Calculated properties

We ran PET-MAD-S 1.6 (machine-learned potential) on Ba₄Mg₂Sb₃As [Cm] and found that its energy of formation is -1.21 eV/atom.
When Mg3Hf2TiIr3Al3 [Imm2] is calculated with QSGW, the theoretical band gap is 1.57 eV.
When K₂PtS₂ [Cmc2₁] (under 2 GPa) is calculated with MACE-MPA-0 (machine-learned potential), the volume is 24.2 Å³/atom. Measurements on K2PtS2 (Immm) at ambient pressure find a volume of 23.82 Å³/atom (diffraction).
We ran DFT-HSE06 on MgScRh [I4mm] and found that its shear modulus (Hill average) is 47.74 GPa, its Young's modulus (Hill average) is 118.9 GPa, its elastic constant C11 is 166.5 GPa, its elastic constant C12 is 56.56 GPa, its elastic constant C13 is 55.47 GPa and its elastic constant C33 is 79.90 GPa.
When MgZn₄SeTe₄ [Imm2] (+2.4% uniaxial strain parallel to [001]) is calculated with DFT-r2SCAN, the longest distance from Zn to its first shell of neighbours is 2.651 Å and the mean transverse strain is -0.849 %.
When In4Se5S [Cm] (+2.4% uniaxial strain along [010]) is calculated with SOGGA11, the theoretical smallest direct gap is 0.900 eV.
We ran r²SCAN+D3(BJ)+SOC on AgCNS [Pnnm] (under biaxial strain of -0.75% in the (001) plane) and found that its volume is 19.3 Å³/atom. In experiments on unstrained AgCNS (Pnnm), the volume is 20.16 Å³/atom (diffraction).
We ran DFT-r2SCAN on SrMg₂Ag₃ [P6/mmm] and found that its volume is 22.8 Å³/atom.